We ran PBEsol on anhydrite (calcium sulfate) (under biaxial strain of -2.4% in the (001) plane, other dimensions fixed) and found that its mean electron effective mass is 0.53 electron masses.
We ran rev-vdW-DF2 on SnGeSSe (space group Pm) (+2% biaxial strain in the (001) plane) and found that its longest distance from Se to its first shell of neighbours is 2.829 Å and its strain normal to the (001) plane is -1.204 %.
When β-manganese pyrovanadate (space group C2/m) (under biaxial strain of +2% in the (100) plane) is calculated with PBE, the volume is 12.9 Å³ per atom. As measured, unstrained Mn2V2O7 (C2/m) has a volume of 12.85 Å³/atom (diffraction).
When WO3 (space group P4/nmm) (+2.25% uniaxial strain along [001], other dimensions held) is calculated with PET-OMat-S (machine-learned potential) (remark: without LO-TO splitting), the highest zone-center phonon frequency is 972 cm⁻¹.
When TaSi3C4 (space group P3m1) is calculated with PET-MAD-S 1.6 (machine-learned potential), the shear modulus (Hill average) is 139.7 GPa, the Young's modulus (Hill average) is 342.3 GPa, the elastic constant C11 is 419.9 GPa, the elastic constant C12 is 92.36 GPa, the elastic constant C13 is 92.31 GPa and the elastic constant C33 is 480.5 GPa.
When AlSc2YN4 (space group I-4m2) is calculated with PET-OMAD-S (machine-learned potential), the volume is 11.4 Å³ per atom.
We ran LDA on SnIn2Ag3 (space group P4/mmm) (+2.25% uniaxial deformation along [100], cell otherwise fixed) and found that its uniaxial stress, positive in tension is 2.068 GPa.
We ran PBE on NbTa2CN2 (space group Ima2) and found that its density of states within about 0.4 eV of the Fermi level is 0.234 states/eV per atom and its energy relative to the Amm2 order is -5.907 meV/atom.